Calculated properties

NbSe$_5$ (niobium selenide) [Cmcm]; rev-vdW-DF2; mean atomic volume 24.8 Å³/atom
Sr$_7$NiRh$_8$Te$_8$O$_{48}$ [P1]; HSE06 hybrid DFT; mean atomic volume 13.9 Å³/atom
Sc$_3$In$_2$Te$_6$ (scandium indium telluride) [C2/m]; r2SCAN+rVV10; mean atomic volume 30.8 Å³/atom
Sr2Si3 [Cmcm]; r2SCAN meta-GGA; mean atomic volume 24.6 Å³/atom
BaYCuFeO$_5$ [P4mm]; r2SCAN meta-GGA; mean atomic volume 12.8 Å³/atom
Np-In compound NpIn$_3$ [Pm$\bar{3}$m]; r2SCAN meta-GGA; mean atomic volume 24.9 Å³/atom
V$_2$FeSi (vanadium iron silicide) [Ama2]; r2SCAN meta-GGA; mean atomic volume 12.1 Å³/atom
BeSc28Zr4N32 [P-43m], no spin; r2SCAN meta-GGA; mean atomic volume 11.4 Å³/atom
BaLa$_2$ZnO$_5$ (barium lanthanum zinc oxide) [I4/mcm]; HSE06 hybrid DFT; mean atomic volume 15.3 Å³/atom [experiment: volume = 15.37 Å³/atom (diffraction)]
MnPO$_4$ (manganese(III) phosphate) [Pnma]; r2SCAN+U; mean atomic volume 11.5 Å³/atom
FeVTe$_2$ (iron vanadium telluride) [P3m1]; r2SCAN+rVV10; mean atomic volume 25.9 Å³/atom
alpha-iron(III) oxide [R$\bar{3}$c]; r2SCAN meta-GGA; mean atomic volume 9.9 Å³/atom [experiment: volume = 10.06 Å³/atom (diffraction)]